First-principles data

Calculations on NiTe2 (space group Pa-3) with PET-MAD-S 1.6 (machine-learned potential) yield a bulk modulus K of 77 GPa. Measurements on NiTe2 (P-3m1) find a bulk modulus of 53.3 GPa (synchrotron powder XRD at room temperature).
With PET-MAD-S 1.6 (machine-learned potential), we obtain for Ga2AlAs2P (space group Imm2) a bulk modulus K of 70 GPa.
With rigid-ion Morse (force field), we obtain for rhombohedral ZnSiO3 (zinc metasilicate) (space group R3c, no. 161) a bulk modulus K of 190 GPa. In the lab, ZnSiO3 (clinopyroxene P21/c) shows a bulk modulus of 68 GPa (high-pressure phase).
With DFT-PBEsol, we obtain for MnIr2 (space group C2/m) (remark: not the ground state; doubtful) a bulk modulus K of 365 GPa.
With PET-OMAD-S (machine-learned potential), we obtain for tetragonal CuIn3Sb2Se2 (space group P-4m2, no. 115) a bulk modulus K of 49 GPa.
Calculations on FeNiSi (space group P63/mmc) with PET-OMat-S (machine-learned potential) yield a bulk modulus K of 184 GPa.
With DFT-PBEsol, we obtain for cubic F3HK4 (space group Pm-3m, no. 221) a bulk modulus K of 28 GPa.
Calculations on rhombohedral Mo2Nb3Ta2 (space group R-3m, no. 166) with DFT (r2SCAN) yield a bulk modulus K of 207 GPa.
Calculations on rhombohedral AlF6Ir (space group R-3, no. 148) with DFT (r2SCAN) yield a bulk modulus K of 55 GPa.
With PET-OMat-S (machine-learned potential), we obtain for CrSn2O6 (space group P42/mnm) a bulk modulus K of 183 GPa.
Calculations on Pb3S2Se (space group C2/c) with PET-OMAD-S (machine-learned potential) yield a bulk modulus K of 51 GPa.
Calculations on monoclinic C5H4F2OS2 (space group C2/c, no. 15) with r2SCAN+D3(BJ) yield a bulk modulus K of 8 GPa.